beta-yttrium disilicate (No. 12) (+3.38% shear strain between [010] and [100]) was studied in PBEsol, where its mean electron mass equals 0.50 electron masses.
Within PBE, CoPd2As (Pnma) is found to have a net moment of 0.00 μB per atom.
Pd3NiGe4 (No. 6) (at 10 GPa) was studied in PBEsol, where its longest distance from Ge to its first shell of neighbours equals 2.763 Å and its change in volume equals -5.668 %.
Within CHGNet 0.3.0+D3(BJ) (machine-learned potential), wurtzite aluminum nitride (No. 186) (-0.8% biaxial strain in the (10-10) plane) is found to have a volume of 10.3 Å³ per atom. In experiments on unstrained AlN (P63mc), the volume is 10.43 Å³/atom (diffraction).
Sb2B3N5 (No. 160) (-2% uniaxial strain along [0001]) was studied in PBEsol, where its lattice constant a equals 2.841 Å, its lattice constant c equals 39.81 Å, its density equals 6.192 g/cm³, its mean distance to the nearest neighbour equals 1.715 Å, its shortest distance from B to its first shell of neighbours equals 1.487 Å and its longest distance from B to its first shell of neighbours equals 1.715 Å.
Within LDA, HfPtSi2 (No. 47) is found to have a density of states within about 0.2 eV of the Fermi level of 0.505 states/eV per atom and a mean Fermi velocity of 5.664 10⁵ m/s.
LiNO3 (R-3c) was studied in HSE06@PBE, where its calculated band gap equals 5.23 eV.
Na2HfMoO6 (No. 146) was studied in PBE (remark: doubtful), where its hole mass (harmonic mean over directions) equals 3.188 m_e.
Within MACE-MPA-0+D3(BJ) (machine-learned potential), InGaSSe (No. 187) is found to have an elastic constant C44 of 10.00 GPa and a Poisson's ratio (Hill average) of 0.262.
NbNBr (Pmn21) (on the lattice of NbNCl) was studied in SCAN, where its density of states within about 0.2 eV of the Fermi level equals 0.375 states/eV per atom.
Within AM05, TiCr3N2 (No. 44) is found to have an energy of formation of -0.80 eV per atom.
zinc-blende gallium phosphide (No. 216) was studied in HSE06, where its calculated band gap equals 2.26 eV. Measurements on GaP (F-43m) find a band gap of 2.3 eV (zincblende, 300 K).